{"formula": "rhombohedral CGaOY", "sg": "R-3m", "case": "lattice fixed to that of YAlCO", "xc": "HSE12", "calculated minimum direct energy gap [eV]": 2.905}
{"formula": "cubic InMg2Sr", "sg": "F-43m", "xc": "PET-OMAD-S (machine-learned potential)", "lowest zone-center optical phonon frequency (negative if imaginary) [cm^-1]": 108.3}
{"formula": "Nb2Ir3Pt3", "sg": "Fmmm", "xc": "r²SCAN", "V/N [Å³ per atom]": 15.2}
{"formula": "hexagonal Ga4NP3", "sg": "P63mc", "xc": "LDA", "remark": "doubtful: it includes the strain energy of another functional's geometry", "energy of mixing ΔE_mix (reference states: GaN and GaP, both in space group P63mc) [meV atom⁻¹]": 108.1}
{"formula": "trigonal CaLa2Te3", "sg": "P-3m1", "xc": "PBEsol", "V/N [Å³ per atom]": 32.1}
{"formula": "rhombohedral Br6GeK2Pb", "sg": "R3", "xc": "r2SCAN+rVV10", "remark": "doubtful: it includes the strain energy of another functional's geometry", "E_form [eV per atom]": -1.44}
{"formula": "rhombohedral NaRhS2", "sg": "R-3m", "xc": "r²SCAN", "static dielectric constant": 12.8}
{"formula": "orthorhombic GaLiSrZn2", "sg": "Imm2", "xc": "r²SCAN", "V/N [Å³ per atom]": 21.2}
{"formula": "tetragonal Au4Sc", "sg": "I4/m", "xc": "HSE06", "E_form [eV per atom]": -0.58, "measured": "formation enthalpy = -286.5 kJ/mol (high-temperature direct synthesis calorimetry)"}
{"formula": "CaMg5P4", "sg": "P-3m1", "xc": "r²SCAN", "calculated minimum direct energy gap [eV]": 2.633}
{"formula": "tetragonal HfTe", "sg": "I41md", "case": "strained +6.75% in shear between [110] and [001]", "xc": "rev-vdW-DF2", "remark": "without LO-TO splitting", "highest-frequency Γ mode without LO–TO splitting [cm^-1]": 185}
{"formula": "AgCuCdGeSeS3", "sg": "P1", "xc": "SOGGA", "V/N [Å³ per atom]": 21.3}